r2SCAN+rVV10 run on CrF5 in Pbcm, #57, Ta_Cr, 1 in 4 finished: cell parameter a = 7.549 Å, length of lattice vector b = 7.621 Å, cell parameter along the c axis = 5.572 Å, average of the 4 shortest interatomic distances from the doping site = 1.853 Å, relative change in volume per atom = 3.919 %
HSE06 run on LaScPd2Ga2, slab cut parallel to the (10-10) plane, about 12 Å thick, with Al for the outermost Ga finished: calculated bandgap = 0.00 eV
PBEsol run on Zr5FeSb3 in P63/mcm, #193, Bi_Sb, 1 in 12 finished: cell parameter a = 8.560 Å, cell parameter along the c axis = 5.728 Å, average of the 13 shortest interatomic distances from the doping site = 3.198 Å, relative change in volume per atom = 0.450 %
r2SCAN+rVV10 run on ordered PtS0.5SeTe0.5 in P21, #4, P_Se (next to 2 Pt and 1 Te), 6.25% P finished: calculated max. energy gap near E_F = 0.655 eV, calculated HOMO-LUMO gap = 0.200 eV
HSEsol run on Ti3C2O in C2/m, V substituting for Ti (site 1 of 2), 1 in 18 finished: density of states N(E) averaged over approximately E_F ± 0.4 eV = 0.248 states/eV per atom
r²SCAN run on (11-20)-oriented Ti4InSnC2 surface in P-6m2, #187, 6.2 Å film finished: γ_surf = 2.23 J m⁻²
HSE06 run on BaNiSe2O8 in R-3, #148, neutral O_i, 36-atom cell finished: largest atomic shift in the host crystal = 0.620 Å
LDA run on AmCl3 in P63/m, #176 finished: largest local magnetic moment (spin contribution) = 5.837 Bohr magnetons
HLE17 run on HfSn3SSe7 in P3m1, neutral Se vacancy (site 2 of 7), 36-atom cell (remark: doubtful: the moment doesn't fit the electron count, so bands are partly filled on this k-mesh) finished: total spin moment per cell = 1.626 Bohr magnetons, largest local magnetic moment (spin contribution) = 0.464 Bohr magnetons
LDA run on Pb5CdS3Se3 in Pmm2, #25, N_S (site 1 of 3), 1 in 6 finished: substitution energy = 3.07 eV
HISS run on MnPdCu4 in F-43m, #216 finished: density of states N(E) averaged over approximately E_F ± 0.4 eV = 0.257 states/eV per atom, spin polarization near the Fermi level = -5.24 %, largest local magnetic moment (spin contribution) = 4.628 Bohr magnetons
r²SCAN run on Ag4Zn2Sn2S2Te5I in P1, #1, far pair finished: cell parameter a = 8.765 Å, length of lattice vector b = 11.60 Å, cell parameter along the c axis = 11.39 Å, minimum distance between the two iodine atoms = 5.441 Å
PET-OMat-S (machine-learned potential) run on ZrRu2Sn in P4/mmm, #123, neutral V_Ru, 32-atom cell, from the pure elements finished: defect formation enthalpy ΔH_f = 1.14 eV
HSE06 run on (001)-oriented Na3Ca2TaO6 surface in Fddd, #70, 4.9 Å film finished: E_vac − E_CBM = 1.04 eV
WC run on CaCoGa4 in P21/m, #11, Ni_Co, 1 in 4 finished: density of states N(E) averaged over approximately E_F ± 0.4 eV = 0.459 states/eV per atom
optB86b-vdW run on FeCoSi in Pnma, #62 finished: net magnetization = 0.81 μB per atom
PBEsol run on SrYCuS3 in P21/m, #11 (remark: without LO-TO splitting) finished: highest optical phonon frequency at Γ = 307 1/cm
r²SCAN run on (100)-oriented La5Ga2 surface in C2/c, #15, 8.0 Å film finished: γ_surf = 0.83 J m⁻²
HSE06 run on (001)-oriented Cd3O2Cl2 surface in P21/c, #14, 8.9 Å film finished: calculated lowest direct band-gap energy E_dir = 3.120 eV
LDA run on (010)-oriented Sc6ZnAl5 surface in Cmmm, #65, 21.2 Å film finished: electron work function = 4.01 eV
N12 run on Hf5Ru6Sn in Immm, (001) surface, 6.8 Å film (remark: doubtful: it includes the strain energy of another functional's geometry) finished: γ_surf = 2.76 J m⁻²
r²SCAN run on MnFe6Ga6 in Immm, neutral Mn-on-Ga antisite (6-fold site), 26-atom cell, from the pure elements (remark: doubtful: it includes the strain energy of another functional's geometry) finished: defect formation enthalpy ΔH_f = 0.89 eV
r²SCAN run on ordered Zr0.5Ti1.5Ru in P4/mmm, #123, W_Ti (13-fold site), 1 in 12 finished: density of states N(E) averaged over approximately E_F ± 0.4 eV = 0.694 states/eV per atom
SevenNet-l3i5 (machine-learned potential) run on Sr3Sc4O9 in R3, #146, Y_Sr (site 3 of 3), 1 in 6 finished: substitution energy = -0.27 eV
vdW-DF-C09 run on CaTaIr in P4/nmm, (101) surface, 15.0 Å film (remark: doubtful: it includes the strain energy of another functional's geometry) finished: γ_surf = 1.93 J m⁻²
WC run on (11-20)-oriented Co4NiCu2 surface in R3m, #160, 6.1 Å film finished: electron work function = 4.30 eV
HSE06 run on ordered In0.2Ga0.2Al0.6P in P1, #1 finished: calculated max. energy gap near E_F = 2.060 eV, calculated HOMO-LUMO gap = 2.060 eV
PET-OMat-S (machine-learned potential) run on Mn3Fe3Sn2 in Pm, #6 finished: Voigt–Reuss–Hill shear modulus = 64.02 GPa, VRH-averaged elastic modulus E = 153.2 GPa, maximum zone-centre phonon frequency ω_max of the modelled cell = 266.8 1/cm, energy relative to the composition-weighted average of Mn3Sn and Fe3Sn in their P63/mmc forms = 3.417 meV atom⁻¹, Poisson's ratio from the Hill-averaged bulk and shear moduli = 0.197, speed of sound (longitudinal, polycrystalline) = 4.550 km s⁻¹
r²SCAN run on ZrO2 in Pca21, #29, Re_Zr, 1 in 8 finished: total spin moment per cell = 3 Bohr magnetons
PBEsol run on (100)-oriented Mn3Ga2Al surface in Cmmm, #65, 5.7 Å film finished: γ_surf = 1.93 J m⁻²
rVV10 run on Ti3Se2 in I4/mmm, #139 finished: volume per atom = 19.2 Å3/atom
HSE06 run on gamma-TeO2 in P212121, #19 finished: cell parameter a = 4.466 Å, cell parameter along the c axis = 8.876 Å; vs measured: a = 4.343 Å (single crystal, 296 K, single-crystal X-ray diffraction, on the paper's own axes)